Computed values

We ran rev-vdW-DF2 on VPt2Se6 (P-3m1) and found that its average volume per atom is 21 Å³ per atom.

Experimentally, HfO2 (P21/c) has a volume of 11.53 Å³/atom (diffraction). When rutile HfO2 (P42/mnm) is calculated with PBE, the average volume per atom is 13 Å³ per atom.

When unstrained HgTe (F-43m) is measured, the volume is 34.01 Å³/atom (diffraction). We ran r2SCAN on cinnabar-type mercury(II) telluride (+0.75% equibiaxial strain in (0001)) and found that its average volume per atom is 33 Å³ per atom.

We ran rigid-ion Morse (force field) on Ti₃SrBa₂O₉ (P3̄m1, no. 164) and found that its average volume per atom is 13 Å³ per atom.

We ran PBEsol on TiZrSr₂O₆ (Fm3̄m, no. 225) and found that its average volume per atom is 13 Å³ per atom.

We ran rev-vdW-DF2 on CdSnSeTe (P4/nmm, no. 129) and found that its average volume per atom is 28 Å³ per atom.

We ran r2SCAN on SnSi₇C₈ (Pm, no. 6) and found that its average volume per atom is 11 Å³ per atom.

We ran PBEsol on Mg₃CdSeTe₃ (P4/mmm, no. 123) and found that its average volume per atom is 25 Å³ per atom.

In the lab, unstrained AuNaTe (P63/mmc) shows a volume of 25.54 Å³/atom (diffraction). When AuNaTe (P6₃/mmc, no. 194) ([0001] axis strained uniaxially by +1%) is calculated with vdW-DF, the average volume per atom is 28 Å³ per atom.

We ran PBE on LiAg2Tl (I4/mmm) and found that its average volume per atom is 19 Å³ per atom.

When InAgRb₂Br₆ (Fm3̄m, no. 225) is calculated with PET-OMat-S (machine-learned potential), the average volume per atom is 34 Å³ per atom.

When Ge5Si3 (P3m1) (+1% uniaxial strain along [11-20]) is calculated with GFN1-xTB (tight binding), the average volume per atom is 24 Å³ per atom.

When GeNiSi (F4̄3m, no. 216) (+2% equibiaxial strain in (001)) is calculated with PBEsol, the average volume per atom is 14 Å³ per atom.

In the lab, AlN (P63mc) shows a volume of 10.43 Å³/atom (diffraction). When aluminium nitride (Fm3̄m, no. 225) is calculated with r2SCAN, the average volume per atom is 8 Å³ per atom.

When In₂PAs (P3m1, no. 156) (P3m1 configuration, 33% heteroatomic pairs) is calculated with GFN1-xTB (tight binding), the average volume per atom is 27 Å³ per atom.

Measurements on PtBi (P63/mmc) find a volume of 22.13 Å³/atom (diffraction). We ran RPBE on NiAs-type platinum monobismuthide and found that its average volume per atom is 24 Å³ per atom.